Computed values

Br6CaNa2Sn [R3], Li_Na (site 2 of 2), 1 of 6 replaced; HSE06 (remark: doubtful: it includes the strain energy of another functional's geometry); substitution energy 0.2 eV
CaSb2Ti [R3m]; r2SCAN; volume 27 Å³ per atom
La6RhSb2 [P31m], neutral Sb vacancy, 27-atom cell; r2SCAN; mean outward shift of the defect site's first shell of neighbours 0.050 Å; largest shift of a host atom 0.171 Å
CuF6MgNa(11-20) [P312], d_slab = 5.1 Å; PBEsol; largest spin moment on one atom 0.000 μB
InGa7N7As [Pm], neutral N vacancy (site 6 of 7), 32-atom cell; HISS; density of states within about 0.4 eV of the Fermi level 0.080 states/eV per atom
NbCr3C4 [Pm-3m]; BEEF-vdW; net magnetic moment 0.7 μB per atom
perovskite strontium ferrate(IV); r2SCAN; net magnetic moment 0.8 μB per atom [experiment: saturation moment per atom = 0.7 μB (in a saturating field, 4 K, pulsed-field magnetization along [111])]
CdHgTe2 [Pnma]; HSE06; calculated smallest direct gap 1.009 eV
ordered Sn0.25Si0.75 [P3m1], V_Sn^0 (site 1 of 3), Si-rich environment, 36 atoms per supercell; PET-MAD-S 1.6 (machine-learned potential); formation energy 3.4 eV
MnFe2ZnN [P4/mmm], Ni substituting for Fe, 1 in 12; PBEsol; substitution energy 0.0 eV
ZrTiS4 [P2/m]; HSE06+D3; mean electron effective mass 0.58 electron masses
ordered Ba0.5Sr0.5Nb2O6 [P2/m]; SevenNet-0 (machine-learned potential) (remark: doubtful: the cell and its end members may not have kept one structure); energy of mixing from BaNb2O6 and SrNb2O6 in the Pbam structure 3.558 meV/atom